| crystal | space group | case | theory | remark | result |
|---|---|---|---|---|---|
| Cs24Pr7LuO24 (cesium praseodymium lutetium oxide) | Cm, monoclinic | (11-2) face | r2SCAN | perhaps lowered by a distortion | specific surface energy 0.22 J m⁻² |
| Sr2BN2I | P21/m, monoclinic | - | an estimate of Ce³⁺'s light (r²SCAN+U ΔSCF and a learned potential's force constants) | - | estimated Ce³⁺ Stokes shift 0.56 eV; estimated PL linewidth of each Ce(III) doublet component at room temperature 303 meV |
| SrCa7Zn24O32 | P1 | - | B3LYP | - | crystallographic density Dx 4.66 g/cm^3; signed distance to the hull of all other phases (positive above) 86 meV/atom |
| U2NiC3 | Pnma | (001) surface | RPBE | on (001), nearest to U | Ea(H2(g) dissociative adsorption, RPBE) 0.01 eV; RPBE transition-state energy for H2 dissociation 0.01 eV |
| ScTaN2 | P63/mmc | (10-10) surface | r2SCAN | on (10−10), next to Ta | r²SCAN barrier height ΔE‡ for dissociating adsorbed H2O 0.14 eV; final-state energy for H2O dissociation onto adjacent sites (r2SCAN) -3.56 eV; r2SCAN transition-state energy for H2O dissociation -0.617 eV |
| Zr2Ni2Pd intermetallic | P4/mbm, tetragonal | - | r2SCAN | - | net magnetization 0.00 Bohr magnetons per atom |
| La2Ga2Si (lanthanum gallium silicide) | Cmcm, orthorhombic | - | r²SCAN+rVV10 | the magnetic order is undecided | largest atomic magnetic moment 0.17 μB; saturation magnetic polarisation Js 0.05 T; magnitude of the spin polarisation P at the Fermi energy 17 %; energy change from FM to the most stable non-FM ordering 1 meV per magnetic atom |
| Cd3TeO6 | P21/c | - | r²SCAN+rVV10 | - | crystallographic density Dx 7.51 g/cm^3; signed distance to the hull of all other phases (positive above) -55 meV/atom; cohesive energy Ec 3.73 eV/atom |